With r2SCAN meta-GGA, we obtain for Ga2AlB2P5 [R3m, rhombohedral] a volumetric mass density of 3.394 g/cm^3, an average nearest-neighbour interatomic distance of 2.137 angstrom, an a of 3.604 angstrom, a c-axis lattice parameter of 89.48 angstrom and a d_avg (P site to first-shell neighbours) of 2.212 angstrom. Calculations on MnAu2Sn [Fm-3m] (+0.75% uniaxial strain along [111]) with DFT (PBEsol) yield a theoretical electronic band gap of 0.00 eV. With r2SCAN+D3(BJ), we obtain for C2N2S [Cmce] an average volume per atom of 19.1 A^3/atom. In experiments on C2N2S (Pbca), the volume is 18.88 Å³/atom (diffraction). Calculations on AlIn3S4 [Cc, monoclinic] with DFT (PBEsol) yield a theoretical electronic band gap of 1.23 eV. With r2SCAN0, we obtain for Sc2Se2Te [Immm, orthorhombic] (+1% (001) biaxial strain, out-of-plane dimension fixed) a theoretical smallest direct gap of 3.048 eV. With HSE06 hybrid DFT, we obtain for In4AlP4Sb [Imm2, orthorhombic] (-3% (001) biaxial strain) a theoretical smallest direct gap of 0.957 eV and a median of the optical transition energies of 4.699 eV. Calculations on Ni9ZnP2 [P4/mmm, tetragonal] with HSE06 hybrid DFT yield an average volume per atom of 10.5 A^3/atom. Calculations on Tl2GeSe3 [P-1, triclinic] (-1.5% (001) biaxial strain) with r2SCAN meta-GGA yield a theoretical smallest direct gap of 1.543 eV. Experiment gives unstrained Tl2GeSe3 (triclinic, P-1) a band gap of 1.7 eV. With PET-OMat-S (machine-learned potential), we obtain for Cu4Al [P213, cubic] (+1% (001) biaxial strain) an average volume per atom of 12.6 A^3/atom. With PBEsol+DMFT, we obtain for FeAu2In [Pmmm, orthorhombic] a largest screened d-shell local moment in the paramagnetic phase of 2.420 Bohr magnetons and a largest instantaneous d-electron local moment of 2.627 Bohr magnetons. With GLLB-SC, we obtain for AlGaS2Se [Cmc21] (+1.6% biaxial strain in the (010) plane) an electron effective mass of 0.45 m_0. Calculations on Na2Ba2UO2S4 [P-1, triclinic] with HSE06 hybrid DFT (remark: doubtful) yield an electron effective mass of 3.76 m_0.